DFT results

* Cu2HgTe4Ti in P-42m, no. 111, (100) face: DFT (r2SCAN) valence band maximum below the vacuum level 4.9 eV
* beta-bismuth(III) arsenate, (101) face: DFT (r2SCAN) valence band maximum below the vacuum level 6.6 eV
* orthorhombic GeS in Pnma, (100) surface: DFT (r2SCAN) valence band maximum below the vacuum level 5.1 eV; vs experiment: GeS (orthorhombic (GeS-type, Pnma)): ionisation energy 5.7 eV (photoemission)
* ordered In0.5Ga0.5S in Pnma, no. 62, (100) face: r2SCAN+rVV10 valence band maximum below the vacuum level 6.4 eV
* ThS2 in P4/nmm, (201) surface: r2SCAN+rVV10 valence band maximum below the vacuum level 6.1 eV
* CsF6Fe in R-3, no. 148, (11-20) face: r2SCAN+U valence band maximum below the vacuum level 9.5 eV
* Sc6O4Se5 in C2/m, (100) surface: r2SCAN+rVV10 valence band maximum below the vacuum level 5.3 eV
* 9R-barium manganite, (10-11) face: r2SCAN+U valence band maximum below the vacuum level 4.3 eV
* BeLi2Te2 in I-42d, no. 122, (110) face: DFT (r2SCAN) valence band maximum below the vacuum level 5.8 eV
* O4Ra2Ti in P21/c, no. 14, (001) face: DFT (r2SCAN) valence band maximum below the vacuum level 4.4 eV
* calcite-type chromium(III) borate, (10-14) face: DFT (r2SCAN) valence band maximum below the vacuum level 6.5 eV
* LaPb4Se6Tl in I41/amd, no. 141, (100) face: r2SCAN+rVV10 valence band maximum below the vacuum level 4.3 eV
* InNOZn in Pca21, no. 29, (010) face: DFT (r2SCAN) valence band maximum below the vacuum level 5.7 eV
* BaCa2NSb in P63/mmc, no. 194, (10-10) face: DFT (r2SCAN) valence band maximum below the vacuum level 2.7 eV
* IrTe3 in P21/c, no. 14, (100) face: r2SCAN+rVV10 valence band maximum below the vacuum level 4.9 eV
* BaHfF6 in R-3, (11-20) surface: DFT (r2SCAN) valence band maximum below the vacuum level 9.6 eV
* BGe2O6Tl in I41/a, no. 88, (100) face: DFT (r2SCAN) valence band maximum below the vacuum level 6.5 eV
* Cs2Te3Zr in P21/c, no. 14, (100) face: DFT (r2SCAN) valence band maximum below the vacuum level 1.9 eV
* molybdenum(VI) oxide in R-3, no. 148, (10-11) face: DFT (r2SCAN) valence band maximum below the vacuum level 7.9 eV; vs experiment: MoO3 (Pnma): ionisation energy 9.5 eV
* Ag2AsGaHg2Se6 in Cm, no. 8, (010) face: r2SCAN+rVV10 valence band maximum below the vacuum level 5.4 eV
* CsZnInAs2 in I-4m2, (001) surface: r2SCAN+rVV10 valence band maximum below the vacuum level 1.8 eV
* zincblende zinc(II) selenide, (110) face: DFT (r2SCAN) valence band maximum below the vacuum level 5.9 eV; vs experiment: ionisation energy 6.82 eV ((110) face, photothreshold)
* Ca2O16Zr7 in R-3, no. 148, (2-1-13) face: DFT (r2SCAN) valence band maximum below the vacuum level 6.7 eV
* AlB6O18ScSr6 in R-3, no. 148, (11-20) face: DFT (r2SCAN) valence band maximum below the vacuum level 3.8 eV
* BiNaSnZn in P212121, no. 19, (110) face: DFT (r2SCAN) valence band maximum below the vacuum level 3.9 eV
* NiP4Pt in P21/c, no. 14, (010) face, non-spin-polarized: DFT (r2SCAN) valence band maximum below the vacuum level 5.4 eV
* Cu2LaO4 in C2/m, no. 12, (011) face: DFT (r2SCAN) valence band maximum below the vacuum level 4.8 eV
* AlCdSbSe in Pmn21, no. 31, (010) face: r2SCAN+rVV10 valence band maximum below the vacuum level 4.9 eV
* FeHg3O6 in P-1, no. 2, (001) face: DFT (r2SCAN) valence band maximum below the vacuum level 6.2 eV
* AgZn2AuO4 in C2/m, (100) surface: DFT (r2SCAN) valence band maximum below the vacuum level 5.1 eV
* Al4Bi2InSb3 in R3m, no. 160, (11-20) face: r2SCAN+rVV10 valence band maximum below the vacuum level 4.8 eV
* SbSe3Y in Pnma, no. 62, (100) face: DFT (r2SCAN) valence band maximum below the vacuum level 5.8 eV